Simulation summary

We ran SevenNet-0 (machine-learned potential) on Zr₆AlO (R3̄, rhombohedral) and found that its lowest optical phonon at the zone centre (negative if imaginary) is -144.8 cm⁻¹. When Na₅H₄F (C2/m, monoclinic) is calculated with PET-MAD-S 1.6 (machine-learned potential) (remark: without LO-TO splitting), the highest zone-center phonon frequency is 888 cm-1. When Pb substituting for In (next to 1 P and 3 S) in In5P3S3 (Pm) (1 in 15) is calculated with DFT-LDA (remark: doubtful: it includes the strain energy of another functional's geometry), the substitution energy is 1.4 eV. We ran DFT (PBEsol) on the point defect Sc_Ca in scheelite-type CaMoO₄ (I4₁/a, tetragonal) (1-in-8 replacement) and found that its net spin moment of the cell is 0.996 μB and its largest spin moment on one atom is 0.180 μB. We ran r2SCAN+D3(BJ) on the point defect Hg_Tl in SrTl₂O₂ (R3̄m, rhombohedral) (1-in-14 replacement) and found that its lattice constant a is 3.605 Å, its lattice constant c is 27.27 Å, its mean distance from the doped site to its 3 nearest neighbours is 2.514 Å and its change in volume per atom is -0.977 %. When ordered Ga₀.₆Al₀.₄As₀.₅P₀.₃Sb₀.₂ (C2, monoclinic) is calculated with GFN1-xTB (tight binding), the volume is 23 Å³/atom. We ran optPBE-vdW on Co substituting for Zr in ZrS3 (P21/m) (1 in 8) (remark: doubtful) and found that its calculated widest gap near the Fermi level is 0.424 eV. In experiments on undoped ZrS3 (ZrSe3 type, P21/m), the optical gap is 2.2 eV (optical absorption). When UPTe (I4/mmm, tetragonal) is calculated with DFT (PBEsol), the volume is 22 Å³/atom. Measurements on it find a volume of 23.85 Å³/atom (diffraction). We ran DFT (PBEsol) on the point defect Ti_Nb (site 2 of 2) in NbRh (Pmma, orthorhombic) (1-in-12 replacement) and found that its density of states within about 0.4 eV of the Fermi level is 0.895 states/eV per atom. We ran DFT (PBEsol) on a neutral Ni-on-Ag antisite (site 2 of 2) in NiAg2Al4 (I4mm) (35-atom cell, from the pure elements) and found that its formation energy is -0.6 eV. We ran DFT (PBEsol) on NH4At (P-43m) (remark: without LO-TO splitting) and found that its highest zone-center phonon frequency is 3081 cm-1. We ran DFT-LDA on Co4NiIn5 (P4/mmm) and found that its density of states within about 0.2 eV of the Fermi level is 0.627 states/eV per atom, its spin polarisation near the Fermi level is 8.55 % and its largest spin moment on one atom is 0.636 μB. We ran HSE06 hybrid DFT on Au₄Ag₂Cd₃ (C2/m, monoclinic) and found that its formation energy is -0.1 eV/atom. When the point defect Zn_Cu in Ca₂AuCu (P4/mmm, tetragonal) (1-in-8 replacement) is calculated with DFT (PBEsol), the substitution energy is -0.4 eV. We ran HSEsol on the (100) surface of NbFeNi2 (I4/mmm) (3.6 Å film) (remark: doubtful) and found that its work function is 4.3 eV. When the neutral point defect Cᵢ in Fe₄NiGa₂ (R3̄m, rhombohedral) (periodic cell with 28 atoms) is calculated with BLYP, the density of states within about 0.4 eV of the Fermi level is 0.564 states/eV per atom, the spin polarisation near the Fermi level is -14.13 % and the largest spin moment on one atom is 2.473 μB. We ran mBEEF on the (010) surface of BaSnO3 (C2/c) (10.4 Å film) and found that its ionization energy is 4.5 eV. As measured, BaSnO3 (Pm-3m) has an ionisation energy of 7.01 eV. When a neutral I vacancy in Rb2ThCl2I4 (C2/m) (36-atom cell) is calculated with TM, the net spin moment of the cell is 1 μB and the largest spin moment on one atom is 0.442 μB. We ran HSE06 hybrid DFT on a (010) slab of ordered Cd₀.₅Zn₀.₅S₀.₅Se₀.₅ (Pm, monoclinic) (t_film = 14.1 Å) and found that its calculated smallest direct gap is 2.572 eV. Measurements on Cd0.5Zn0.5S0.5Se0.5 (wurtzite, P63mc) find a band gap of 2.45 eV (film, 300 K, optical transmission). When SrPbCuO₃ (C2/c, monoclinic) is calculated with MACE-MPA-0 (machine-learned potential), the highest zone-centre vibration of the computed cell is 459.8 cm⁻¹. When the point defect Pd_Ru in Ca₂RuIr₃Si₄ (P4̄m2, tetragonal) (1-in-4 replacement) is calculated with MS0, the density of states within about 0.4 eV of the Fermi level is 0.439 states/eV per atom. We ran r2SCAN meta-GGA on Ge substituting for Al (next to 10 Al and 2 Ni) in NiAl3 (Pmmm) (1 in 24) and found that its density of states within about 0.4 eV of the Fermi level is 0.363 states/eV per atom. We ran HSE12 on VTa₂NbC₄ (R3̄m, rhombohedral) and found that its density of states within about 0.2 eV of the Fermi level is 0.289 states/eV per atom. We ran r2SCAN meta-GGA on the point defect Al_Zn (next to 4 Ca and 4 Sr) in ordered Sr₀.₅Ca₁.₅Zn (P4mm, tetragonal) (1-in-8 replacement) and found that its lattice constant a is 3.768 Å, its lattice constant c is 13.56 Å, its mean distance from the doped site to its 8 nearest neighbours is 3.263 Å and its change in volume per atom is 0.859 %.